{"formula": "MnGaGe", "sg": "I4/mmm, #139", "case": "(001)-oriented surface, 17.2 Å thick film", "xc": "SevenNet-0 (machine-learned potential)", "surface energy [J/m2]": 0.4}
{"formula": "MgNbCo2", "case": "(110) film, about 9 Å thick, with Rh for the outermost Co", "xc": "HSE06", "calculated E_gap [eV]": 0.0}
{"formula": "Nb₂CrMn", "sg": "P4/mmm, #123", "case": "point defect V_Nb⁰, supercell size: 32 atoms, reference: pure elements", "xc": "MACE-MPA-0 (machine-learned potential)", "E_f [eV]": 3.5}
{"formula": "Fe₃CoPt₄", "sg": "P4/mmm, #123", "case": "(110)-oriented surface, 9.5 Å thick film", "xc": "HISS", "remark": "doubtful: it includes the strain energy of another functional's geometry", "surface energy [J/m2]": 1.8}
{"formula": "Pt5Ag7", "sg": "Pm", "case": "neutral O interstitial, 36-atom cell", "xc": "HSE12s", "average DOS within approximately ±0.4 eV of the Fermi level [states/eV per atom]": 0.323}
{"formula": "ScRuIn", "sg": "I4mm", "case": "(110) surface, 9.5 Å film", "xc": "vdW-DF3-opt1", "electron work function [eV]": 4.3}
{"formula": "Ti₆AlAs₂", "sg": "P31m, #157", "case": "point defect Al_As⁰, supercell of 27 atoms", "xc": "r2SCAN-L", "average DOS within approximately ±0.4 eV of the Fermi level [states/eV per atom]": 0.770}
{"formula": "BaGe2", "sg": "P4332", "xc": "r²SCAN", "enthalpy of formation [eV/atom]": -0.6}
{"formula": "YPt₂In", "sg": "P2₁/m, #11", "case": "(010)-oriented surface, 6.5 Å thick film", "xc": "HSE06", "electron work function [eV]": 3.9}
{"formula": "MgHf₂Pd₉", "sg": "P4/mmm, #123", "case": "point defect Pd_Hf⁰, supercell of 24 atoms", "xc": "r²SCAN", "average outward breathing displacement of the defect's nearest neighbours [Å]": -0.001, "largest displacement of a host atom [Å]": 0.079}
{"formula": "hexagonal cadmium(II) telluride", "xc": "PBEsol0", "calculated widest gap in the density of states around EF [eV]": 2.172, "calculated E_gap (HOMO-LUMO) [eV]": 2.172, "expt.": "CdTe (P63mc): band gap = 1.47 eV (film, UV-Vis absorption)"}
{"formula": "TiTa₂Ru₄Al", "case": "(110)-oriented slab, thickness ~9 Å, Ir replacing the outermost Al atoms", "xc": "PBEsol", "⟨dNN⟩ [Å]": 2.578, "thickness t measured between outermost atomic centres [Å]": 6.742, "dNN between a substituted site and the rest of the film [Å]": 2.609}
{"formula": "TaWMo2", "sg": "P4/mmm", "xc": "r²SCAN", "V/N [Å3/atom]": 16}
{"formula": "IrCoNi2Al4", "sg": "R-3m", "case": "neutral Ir vacancy, 32-atom cell", "xc": "r²SCAN", "average DOS within approximately ±0.4 eV of the Fermi level [states/eV per atom]": 0.309, "spin polarization around the Fermi energy [%]": -0.11, "net spin magnetization integrated over the cell [Bohr magnetons]": 6.549, "largest atomic spin magnetic moment [Bohr magnetons]": 1.285}
{"formula": "Sc2Te3", "sg": "Immm", "case": "(010) surface, 11.5 Å film", "xc": "HISS", "calculated E_gap [eV]": 1.6}
{"formula": "LiAgAl₂Se₄", "sg": "I-4, #82", "xc": "HSE06", "me* [m_0]": 0.21}